[PET-OMat, harmonic, on a structure that the potential relaxed and DFT didn't] rock-salt AgBr (Fm-3m): long-wavelength transverse optical (TO) phonon frequency = 70.0 cm-1 [experiment: zone-centre TO phonon = 79.63 cm⁻¹]
[optB88-vdW] o-Fe7C3 (Pnma): a = 4.522 Å, unit cell dimension b = 6.843 Å, unit-cell edge length c = 11.701 Å [experiment: a = 4.537, b = 6.892, c = 11.913 Å (diffraction, on the paper's own axes)]
[HSE06+D3] rocksalt YbTe: E_f = -1.88 eV per atom
[SCAN] 3R-CuCrO2 (remark: without LO-TO splitting): ω_max(Γ) = 707 cm-1 [experiment: highest zone-centre phonon = 702.7 cm⁻¹ (3-layer polytype, powder, Raman)]